{"formula": "S₄Se₂W₃", "case": "sheet, biaxial strain ε∥ = +2.4%", "xc": "LDA", "remark": "doubtful", "electron affinity [eV]": 4.25}
{"formula": "Heusler MnNi₂Sn", "measured": "volume 13.85 Å³/atom (diffraction)", "xc": "PBE", "volume [Å³ per atom]": 13.9}
{"formula": "AlInO₆Zn₃", "sg": "R3m, rhombohedral", "case": "+1% equibiaxial strain in (0001)", "xc": "PET-OMat-S (machine-learned potential)", "energy relative to the unstrained cell [meV/atom]": 1.808, "mean in-plane stress, positive in tension [GPa]": 2.352}
{"formula": "ordered In₀.₅Al₁.₅O₃", "sg": "R3, rhombohedral", "case": "+1% equibiaxial strain in (0001)", "xc": "PBEsol", "static dielectric constant": 12.2}
{"formula": "MnSi₂", "sg": "Fm3̄m, cubic", "xc": "PBE", "net magnetic moment [μB per atom]": 0.58}
{"formula": "wurtzite CGe", "xc": "PBEsol", "remark": "doubtful: it includes the strain energy of another functional's geometry", "energy relative to the Cm structure [meV/atom]": -302.0}
{"formula": "SiZrCN", "sg": "P4/mmm", "xc": "PBEsol", "volume [Å³ per atom]": 11.0}
{"formula": "C₃Hf₂N₃Zr₄", "sg": "C2/m, monoclinic", "case": "-1.2% equibiaxial strain in (100)", "xc": "PBE", "lattice constant a [Å]": 10.42, "lattice constant b [Å]": 4.573, "lattice constant c [Å]": 6.484, "density [g/cm³]": 9.045, "mean distance to the nearest neighbour [Å]": 2.276, "shortest distance from Zr to its first shell of neighbours [Å]": 2.287}
{"formula": "CoNi₃O₄", "sg": "P2/m, monoclinic", "case": "uniaxial strain ε = +0.75% along [100]", "xc": "rigid-ion Morse (force field)", "volume [Å³ per atom]": 9.3}
{"formula": "delta′-NNb", "xc": "RPBE", "density of states within about 0.2 eV of the Fermi level [states/eV per atom]": 0.314, "mean Fermi velocity [10⁵ m/s]": 4.202}
{"formula": "Si₄TaTi", "sg": "F222, orthorhombic", "xc": "PBEsol", "volume [Å³ per atom]": 14.1}
{"formula": "C₅HfSi₄", "sg": "I4̄m2, tetragonal", "xc": "PET-MAD-S 1.6+D3(BJ) (machine-learned potential)", "remark": "doubtful: the cell is unstable against strain in DFT", "bulk modulus [GPa]": 200}